| Crystal | Space group | Case | Functional | Remark | Result | experiment |
|---|---|---|---|---|---|---|
| Ga6Fe6Hf | Immm, #71 | - | r2SCAN | - | formation energy -0.25 eV/atom | - |
| Ti5Ba2O9 | P4/mmm, #123 | (100)-oriented surface | r2SCAN | - | adsorption energy of H by r2SCAN -0.805 eV | - |
| V2CaO6 | C2/m, #12 | - | a search for surface states (r²SCAN) | - | calculated reach of empty surface states into the gap 0.08 eV; calculated reach of filled surface states into the gap 0.40 eV; calculated part of the gap that surface states fill 0.48 eV | - |
| MgHg4Se5 | I-4m2 | - | HSE06 with spin-orbit coupling | - | calculated band gap 0.30 eV | - |
| Sc2Pt3Si5 | Ibam | (101) surface | the study of a molecule's splitting in DFT (r²SCAN, on a path from the gas that only a learned potential relaxed) | on (101) | barrier to splitting gaseous H2S in r2SCAN 0.00 eV | - |
| TiZr2N2 | C2/m, #12 | - | r²SCAN+rVV10 | - | density 6.40 g/cm³; energy above competing phases 9 meV/atom; cohesive energy 6.99 eV/atom; states at Fermi level 0.35 per eV per atom | - |
| Zn5Se4S | R3m, #160 | - | HSE06 | - | calculated band gap 2.45 eV | ZnS0.2Se0.8 (P63mc): band gap = 2.84 eV (nanostructure, UV-vis absorption edge) |
| TcAl6 | Cmcm | - | r2SCAN | - | bulk modulus 117 GPa | - |
| gamma-Ca2SiO4 | Pnma | - | r²SCAN+U, at the ground state's structure | - | estimated depth of Eu²⁺'s 5d level below the conduction band 0.83 eV | - |
| Au6Sr | I4/mmm, #139 | - | r2SCAN | - | density 14.89 g/cm³; energy above competing phases 20 meV/atom; cohesive energy 3.58 eV/atom; states at Fermi level 0.31 per eV per atom | - |
| beta-CdP2 | P43212 | interstitial N | the study of a defect in DD-RSH-CAM (with r²SCAN's lattice and size correction) | - | defect's donor level by DD-RSH-CAM, below the conduction-band bottom 1.40 eV; defect's acceptor level by DD-RSH-CAM, above the valence-band top 1.15 eV; defect's deepest level by DD-RSH-CAM, from the nearer band edge 1.05 eV | - |
| Mg2BO3F | Pnma, #62 | - | HSE06 | - | calculated least direct gap 6.62 eV | - |
| La2Pt3Si | R-3m | - | r2SCAN | - | shear modulus 52 GPa; Young's modulus 140 GPa | - |
| Cs6SeI4 | R-3c, #167 | (01-12)-oriented surface | r²SCAN+rVV10 | - | surface energy 0.20 J/m2 | - |
| Bi8K2Se13 | C2/m, #12 | (20-1)-oriented surface | r2SCAN | - | adsorption energy of whole H2 in r2SCAN -0.10 eV | - |
| Ga2Co15Y2 | R-3m, #166 | - | r2SCAN | - | bulk modulus 161 GPa | - |
| Ga11InSi36C36N12 | Cm, #8 | - | HSE06 | - | calculated band gap with spin-orbit coupling 3.57 eV | - |
| Ti7Cr8LaF48 | R-3, #148 | - | r²SCAN+U | the magnetic order is undecided | net magnetic moment 0.48 μB/atom | - |
| Sn16In31MoS16 | P2, #3 | - | r²SCAN+rVV10 | the magnetic order is undecided | net magnetic moment 0.00 μB/atom | - |
| TiGa4O8 | C2/m, #12 | - | r2SCAN | - | density 5.21 g/cm³; energy above competing phases 5 meV/atom; cohesive energy 5.35 eV/atom | - |
| YGaI | P-3m1 | - | r²SCAN+rVV10 | - | barrier to sliding 1.17 meV/Å²; barrier to sliding, at the harder gap if there are two 1.17 meV/Å² | - |
| Cd3MgSe4 | P-43m, #215 | (110)-oriented surface | r²SCAN+rVV10 | - | semilocal electron affinity 4.55 eV; semilocal ionisation energy 6.18 eV | - |
| IrNi2V | I4/mmm, #139 | - | r2SCAN | - | volume 12.0 Å³/atom | - |
| Nb31CaN32 | Pm-3m, #221 | - | r2SCAN | - | volume 10.8 Å³/atom | - |